Simulation summary

Task: estimate the r2SCAN meta-GGA result for the lanthanum manganese zinc silicide La₂Mn₃ZnSi₄ (P4̄m2) (ferromagnetic).
Answer: magnetic moment per atom 1.1 μB per atom

Q: What does DFT-LDA give for Sc3Cu4 (I4/mmm)?
A: The magnetic moment per atom is 0.0 μB per atom.

Q: What does r2SCAN+SOC give for VO2 (Pa-3)?
A: The magnetic moment per atom is 0.3 μB per atom.

Q: What does HSE12s give for FeCoPt4Ni4 (P4mm)?
A: The magnetic moment per atom is 1.2 μB per atom.

Task: estimate the DFT (PBEsol) result for intermetallic Co₃Ni₄ (C2/m).
Answer: magnetic moment per atom 1.1 μB per atom

Task: estimate the MS-B86bl result for intermetallic Pd₅Co₂Sn (I4/mmm).
Answer: magnetic moment per atom 0.6 μB per atom

Task: estimate the SOGGA result for the palladium cobalt boride PdCo₃B₂ (Fmm2).
Answer: magnetic moment per atom 0.5 μB per atom

Task: estimate the HISS result for intermetallic Mn₂FePd₉ (P3̄m1).
Answer: magnetic moment per atom 1.2 μB per atom

Task: estimate the DFT (PBEsol) result for Co5Al (P-62m) (-1% biaxial strain in the (0001) plane).
Answer: magnetic moment per atom 1.1 μB per atom

Task: estimate the LDA+U result for the cadmium nickel oxide CdNiO₂ (Pmmm).
Answer: magnetic moment per atom 0.0 μB per atom

Q: What does DFT (PBEsol) give for CrAsSe (Pca2₁) (parallel magnetic moments)?
A: The magnetic moment per atom is 1.0 μB per atom.

Q: What does DFT-LDA give for intermetallic RuVCoGa (F4̄3m) (lattice parameters set to RuFeCoGa values)?
A: The magnetic moment per atom is 0.2 μB per atom.
When unstrained RuVCoGa (alloy, Pm-3m) is measured, the saturation moment per atom is 0.21 μB (5 K, VSM magnetisation isotherm up to 40 kOe).

Task: estimate the LAK result for the lithium chromium sulfide LiCrS₂ (C2/m).
Answer: magnetic moment per atom 0.0 μB per atom

Q: What does DFT (PBEsol) give for LaMnSiN (P4/nmm) (AFM stacking of FM (110) layers)?
A: The magnetic moment per atom is 0.0 μB per atom.

Task: estimate the DFT (PBEsol) result for intermetallic Ta₃FePd (Cmme).
Answer: magnetic moment per atom 0.3 μB per atom

Q: What does DFT (PBEsol) give for Cr3Al4 (I4/mmm)?
A: The magnetic moment per atom is 0.3 μB per atom.